Simulation summary

InTiCN (#123) by DFT-PBE → heat of formation 0.12 eV per atom
HfWO5 (#31), under uniaxial strain of -0.5% in the [100] direction by RPBE → V/N 14.8 Å3/atom
Li3ScAs2Mo2O14 (#2) by DFT-PBE → crystallographic density Dx 3.844 g/cc, average nearest-neighbour interatomic distance 1.803 angstrom, a 5.402 angstrom, length of lattice vector b 5.534 angstrom, c 9.956 angstrom, Sc-site bond length averaged over the 6 nearest neighbours 2.107 angstrom
W4Mo3 (#42), (001) in-plane biaxial strain of -1.5% by EAM (force field) → strain energy per atom 12.06 meV atom⁻¹, half-trace of the in-plane stress tensor (compression negative) -8.369 GPa
InGaTe2 (#23) by PET-OMAD-S (machine-learned potential) → V/N 28.4 Å3/atom
Ru2Co3Cu5 (#187), (10-10) in-plane biaxial strain of -1% by DFT-PBE → magnetic moment 0.38 Bohr magnetons per atom
TaW (Cmmm), +1% uniaxial strain along [010] by DFT-PBE → V/N 17.1 Å3/atom
TiNbAlC (#164), under uniaxial strain of -4.5% in the [0001] direction by DFT-r2SCAN → mean transverse normal strain 1.208 %
CoRu2Si6 (P-3m1) by PET-OMat-S (machine-learned potential) (remark: without LO-TO splitting) → top zone-centre optical mode 339 cm⁻¹
Ge8SSe7 (#8), (001) in-plane biaxial strain of +2.4% by DFT (LDA) → calculated bandgap 0.84 eV
Si2GeSn (#25), (001) in-plane biaxial strain of +2% by DFT (LDA) (remark: without LO-TO splitting) → top zone-centre optical mode 435 cm⁻¹
Sb2Te3 (C2/c) by PBE+D3(BJ) → heat of formation -0.02 eV per atom [measured: Sb2Te3 (rhombohedral, R-3m): formation enthalpy -56.5 kJ/mol, or -0.117 eV/atom (298 K)]
rock-salt ScSb by DFT-r2SCAN → V/N 25.4 Å3/atom [measured: volume 25.05 Å³/atom (diffraction)]
γ′-NbCo3, (001) in-plane biaxial strain of -3% by PET-OMAD-S (machine-learned potential) → strain energy per atom 24.75 meV atom⁻¹, half-trace of the in-plane stress tensor (compression negative) -12.51 GPa
LiAuS (#70) by DFT (LDA) → V/N 17.5 Å3/atom [measured: volume 18.69 Å³/atom (153 K, diffraction)]
Co2ZrPt2 (#139) by AM05 → magnetic moment 0.62 Bohr magnetons per atom
SmLa (#123) by DFT-PBEsol → heat of formation 0.03 eV per atom
Ti2CSi (R-3m), +1.6% biaxial strain in the (0001) plane by DFT-PBEsol → calculated bandgap 0.00 eV
AlCl3 (#12) by DFT-r2SCAN → reciprocal of the direction-averaged inverse hole effective mass 1.568 mₑ
GeSiN2O (#8), (001) in-plane biaxial strain of -1.5% by GW (G0W0@PBE) → calculated lowest direct bandgap 5.934 eV
KBiNb2O6 (#25) by DFT-r2SCAN (remark: doubtful: it includes the strain energy of another functional's geometry) → heat of formation -2.34 eV per atom
Ba2MnHgS4 (P4/mmm), +1.5% shear strain between [100] and [001] by PET-OMat-S (machine-learned potential) → strain energy per atom -0.044 meV atom⁻¹, tangential stress -0.017 GPa
Lu2ScAlO6 (#87), pressurized to 4 GPa by DFT-PBEsol → calculated bandgap 3.58 eV
InBNP (#160) by SevenNet-l3i5+D3(BJ) (machine-learned potential) (remark: without LO-TO splitting) → top zone-centre optical mode 1009 cm⁻¹
LaYTa2O8 (#3), (001) biaxial strain, ε∥ = +2.4%, ε⊥ = 0 by SevenNet-l3i5 (machine-learned potential) → strain energy per atom 11.72 meV atom⁻¹, half-trace of the in-plane stress tensor (compression negative) 5.514 GPa
AuBiSSe (#160) by DFT-PBEsol → a 4.073 angstrom, c 18.51 angstrom, crystallographic density Dx 9.681 g/cc, average nearest-neighbour interatomic distance 2.749 angstrom
Hg4SSeTe2 (#111), in the Cd4SSeTe2 lattice by DFT-r2SCAN → average nearest-neighbour interatomic distance 2.662 angstrom, Hg-site bond length averaged over the 4 nearest neighbours 2.723 angstrom
SnSiO4 (#5), pressurized to 2 GPa by PBE+D3(BJ) (remark: doubtful) → reciprocal of the direction-averaged inverse hole effective mass 5.243 mₑ
LiPd (P-6m2) by DFT-PBEsol → compression modulus 93 GPa
In3GaN4 (Pm) by DFT-HSE06 → calculated bandgap 1.03 eV
W7Ta (#115) by GFN1-xTB (tight binding) (remark: without LO-TO splitting) → top zone-centre optical mode 399 cm⁻¹
Ge3Si3N8 (#6), (010) in-plane biaxial strain of -1% by PET-OMat-S (machine-learned potential) → V/N 11.4 Å3/atom